DFT results

| Compound | Symmetry | Case | Theory | Remark | Result | experiment |
|---|---|---|---|---|---|---|
| magnesium zinc oxide (MgZn5O6) | No. 157 | - | PBE | - | bulk elastic modulus 127 GPa | - |
| Hf3C2N | No. 71 | - | PBE | - | mean density of states in a window of roughly ±0.4 eV centred on EF 0.182 states/eV per atom; unscreened plasma energy averaged over polarisation directions 5.701 eV; bulk resistivity × MFP, directional mean 13.57 10⁻¹⁶ Ω m²; energy relative to the composition-weighted average of HfN and HfC in their Fm-3m forms -67.29 meV per atom | - |
| InAl2As3 | P3m1 | (11-20) surface, 4.1 Å film | HSE06@PBE | - | ionization energy 5.9 eV | - |
| Mo6C5 | C2/m | - | MACE-MPA-0 (machine-learned potential) | - | bulk elastic modulus 259 GPa | - |
| thallium yttrium sulfide (TlYS2) | No. 166 | (11-20) surface, slab thickness = 7.9 Å | r²SCAN | - | CBM depth below vacuum 2.8 eV | - |
| tantalum sulfide (Ta2S5) | No. 12 | atomically thin sheet, 1 layer thick | LDA | - | ionization energy 6.1 eV | - |
| rock-salt hafnium carbide (001) | - | slab thickness = 6.9 Å | LDA | - | mean density of states in a window of roughly ±0.2 eV centred on EF 0.171 states/eV per atom | - |
| C | I41/amd | B substituting for C, under -1% of biaxial strain in the (001) plane, 6.25% B | PBEsol | - | computed largest gap near EF 3.403 eV; computed HOMO-LUMO gap 0.000 eV | undoped C (phase not stated): band gap 5.4 eV |
| InGaSe2 | P63mc | sheet, 1 layer | PET-MAD-S 1.6+D3(BJ) (machine-learned potential) | - | energy of cleavage 0.3 J m⁻² | - |
| La4Pb3 | I-43d | - | PBEsol | - | formation energy from the elements -0.6 eV/atom | formation enthalpy -489.1 kJ/mol (300 K, direct isoperibol calorimetry) |
| A15 SnZr3 | - | W-on-Zr substitution, site fraction 1/24 | WC | doubtful: it includes the strain energy of another functional's geometry | energy of substitution 1.3 eV | - |
| zirconium molybdenum nitride (ZrMoN2) | No. 187 | Hf-on-Zr substitution, with 25% hafnium | AM05 | - | mean density of states in a window of roughly ±0.4 eV centred on EF 0.534 states/eV per atom | - |
| sodium molybdenum oxide (NaMoO2) | No. 166 | (11-20) surface, slab thickness = 5.6 Å | LDA | doubtful: the gap is so narrow that the bands may be crossed or inverted | computed band-gap energy 0.1 eV | - |
| nickel disilicide (111) | No. 225 | slab thickness = 9.3 Å | PBEsol | - | mean density of states in a window of roughly ±0.2 eV centred on EF 0.334 states/eV per atom | - |
| lead cadmium tin selenide (Pb3CdSn2Se6) | No. 65 | - | WC | - | mean density of states in a window of roughly ±0.4 eV centred on EF 0.079 states/eV per atom | - |
| zirconium molybdenum sulfide (ZrMoS4) | No. 51 | Br-on-S substitution (next to 2 Mo and 1 Zr), with 12.5% bromine | vdW-DF-cx | - | mean density of states in a window of roughly ±0.4 eV centred on EF 0.480 states/eV per atom | - |
| scandium indium aluminum oxide (ScInAl2O6) | No. 146 | - | PBEsol | - | cell length a 5.127 angstrom; lattice parameter c 13.58 angstrom | - |
| MgO | Fm-3m | As substituting for O, 1 in 27 | PBE | - | energy of substitution 10.5 eV | - |
| Mg2PCl (11-20) | No. 187 | slab thickness = 6.7 Å | PBEsol | - | computed Eg^dir 1.724 eV | - |
| Hf2ZrC3 | P-3m1 | (10-10) surface, 8.5 Å film | r2SCAN+rVV10 | - | workfunction 4.0 eV | - |
| yttrium indium nitride (YIn3N4) | No. 221 | Si-on-N substitution (next to 4 In and 2 Y), site fraction 1/16 | MACE-MPA-0 (machine-learned potential) | - | energy of substitution 3.3 eV | - |
| IGZO | No. 74 | neutral In antisite on the Ga site, 28-atom cell, chemical potentials of the pure elements | r2SCAN+D4 | - | E_form 0.9 eV | - |
| HfNbS4 | P-3m1 | Sb substituting for Nb, 1 in 4 | PBE | doubtful: it includes the strain energy of another functional's geometry | energy of substitution 2.8 eV | - |
| NiCu | - | (101) film, about 8 Å thick ({111} on the underlying cubic axes), with Al for the outermost Cu | PBE | - | mean density of states in a window of roughly ±0.2 eV centred on EF 0.652 states/eV per atom | - |